DFT results

CuPtBa<sub>2</sub>Sb<sub>2</sub> in No. 187 was studied in LDA, where its ΔE<sub>f</sub> equals -0.82 eV atom⁻¹. Within r2SCAN-L, SnZn<sub>2</sub>Hf<sub>3</sub> in No. 123 is found to have a V/N of 19.1 Å³/atom. Within GGA-PBEsol, MgCdZn2Te4 in P-42m is found to have an electron effective mass m* of 0.10 m0. Experiment gives SnSe (Fm-3m) a volume of 27.27 Å³/atom (diffraction). Within BEEF-vdW, α-SnSe in Pnma is found to have a V/N of 30.1 Å³/atom.